Computed values

Compound, Symmetry, System, Functional, Result, lab value
ordered Hf₀.₂₅Zr₀.₂₅Ti₀.₅Te₂, "P2/m, no. 10", -, r2SCAN+D3(BJ), volume 28.7 Å³/atom, -
Gd₂C, "R3̄m, no. 166", -1% uniaxial strain along [0001], HSE06, magnetic moment 5.15 μB/atom, "unstrained Gd2C (anti-CdCl2-type layered rhombohedral, R-3m): saturation moment per atom = 5.2 μB (single crystal, 2 K, vibrating sample magnetometry)"
TiP, "Fm3̄m, no. 225", -, HSE12s, density of states within about 0.2 eV of the Fermi level 0.480 states/eV per atom; mean Fermi velocity 7.328 10⁵ m/s, -
B₇NAs₆, "I4̄m2, no. 119", -, PET-OMat-S (machine-learned potential), lowest optical phonon at the zone centre (negative if imaginary) -381.8 cm⁻¹, -